First-principles data

Al2TeO6 [Cmmm] was studied in HSE06@PBE, where its calculated direct band gap equals 2.169 eV.
In the lab, Se (P3221) shows a smallest direct gap of 1.95 eV (at an unstated temperature). Within HSE06, t-Se is found to have a calculated direct band gap of 1.799 eV.